Mo4Al3 [P6/mmm, no. 191] was studied in r²SCAN, where its formation energy equals -0.16 eV per atom.

Ruddlesden-Popper K3Zn2F7 (ε_biax = +1.6% in the (100) plane) was studied in GGA-PBEsol, where its minimum optical phonon frequency ω_min at the Γ point (imaginary modes negative) equals 62.28 1/cm, its direction-averaged optical dielectric constant equals 2.284 and its n∞ (orientational average) equals 1.511.

Ca4Mg2Te5S [C2/m] was studied in r²SCAN (remark: doubtful: the cell and its end members may not have kept one structure), where its ΔE_mix vs. Immm Ca2MgS3 and Immm Ca2MgTe3 equals 31.33 meV per atom.

Within PET-OMat-S (machine-learned potential), ZrTiN2 [R-3m, no. 166] is found to have a volume of 10.9 Å3/atom.

B3N2As [I-4m2] was studied in r²SCAN, where its minimum optical phonon frequency ω_min at the Γ point (imaginary modes negative) equals 274.2 1/cm, its orientation-averaged phonon thermal conductivity at 300 K equals 97.36 W/mK, its 300 K lattice thermal conductivity (LTC) transverse to the c axis equals 115.5 W/mK and its isotopically pure lattice thermal conductivity κ_pure at 300 K, averaged over x, y and z equals 101.0 W/mK.

SrPb2SnTe4 [P4/mmm, no. 123] was studied in mBEEF, where its harmonic mean of the directional hole effective masses equals 0.145 m_e.

Within GGA-PBEsol, BaSrCa2S8 [P2, no. 3] is found to have a longitudinal wave velocity of the polycrystalline aggregate of 4.623 km s⁻¹, a polycrystalline transverse sound velocity of 2.332 km s⁻¹ and a Debye temperature from elastic constants of 267.8 K.

LaHfNi [P4/nmm, no. 129] was studied in PET-OMat-S (machine-learned potential) (remark: without LO-TO splitting), where its highest-frequency Γ mode without LO–TO splitting equals 188 1/cm.

Sc2N [R-3m, no. 166] was studied in r²SCAN, where its formation energy equals -1.44 eV per atom.

Within r²SCAN, BaLaNi2As2 [P-3m1, no. 164] (remark: without LO-TO splitting) is found to have a highest-frequency Γ mode without LO–TO splitting of 228 1/cm.

Ga2Al2N3As [Pmm2, no. 25] was studied in HSE06, where its electronic density of states near the Fermi level (within about 0.2 eV) equals 0.053 states/eV per atom.

Rb2TlKH4 [Cmmm] (on the lattice of CsRb2KH4) was studied in BEEF-vdW (remark: without LO-TO splitting), where its highest-frequency Γ mode without LO–TO splitting equals 699 1/cm.

Ca4SnP [P4/mmm, no. 123] was studied in GGA-PBEsol, where its basal-plane ρλ equals 37.95 10⁻¹⁶ Ω m², its ρλ along the c-axis equals 27.23 10⁻¹⁶ Ω m², its Poisson's ratio (Voigt–Reuss–Hill average) equals 0.261, its longitudinal wave velocity of the polycrystalline aggregate equals 4.920 km s⁻¹, its polycrystalline transverse sound velocity equals 2.799 km s⁻¹ and its Debye temperature from elastic constants equals 298.1 K.

SrCu2F6 [P-31m, no. 162] was studied in r²SCAN, where its total magnetic moment per atom equals 0.22 μB per atom.

ZnCdAt4 [P222_1, no. 17] was studied in GGA-PBEsol, where its minimum optical phonon frequency ω_min at the Γ point (imaginary modes negative) equals 17.28 1/cm.

Within r²SCAN, NbRh2Al3 [P4/mmm] is found to have a volume of 14.3 Å3/atom.

Nb2WMo9 [Immm] was studied in GGA-PBEsol, where its polycrystalline transverse sound velocity equals 3.364 km s⁻¹ and its Debye temperature from elastic constants equals 447.1 K.

YNiHgGe2 [I-4m2, no. 119] (ε_biax = +1.5% in the (001) plane) was studied in r2SCAN+rVV10, where its volume equals 18.6 Å3/atom.

Within r²SCAN, SnSi11 [P-4m2, no. 115] is found to have a formation energy of 0.05 eV per atom.

Within r²SCAN, Nb3MoRu2 [Cmmm] is found to have a λep of 0.679 and an electron mean free path at 300 K of 6.491 nm.

Ta3Ru [Cmcm, no. 63] was studied in r2SCAN+rVV10, where its volume equals 16.7 Å3/atom.

Within GGA-PBEsol, InAl3Bi4 [Cm, no. 8] (in the InAl3Sb4 lattice) (remark: without LO-TO splitting) is found to have a highest-frequency Γ mode without LO–TO splitting of 321 1/cm.

Ni2Ga2Si [P-3m1, no. 164] was studied in HSE06, where its formation energy equals -0.45 eV per atom.

MoP [P-6m2] (-1% biaxial strain in the (11-20) plane) was studied in HISS (remark: without LO-TO splitting), where its highest-frequency Γ mode without LO–TO splitting equals 448 1/cm. Measurements on unstrained MoP (P-6m2) find a highest zone-centre phonon of 409 cm⁻¹ (single crystal, Raman at room temperature).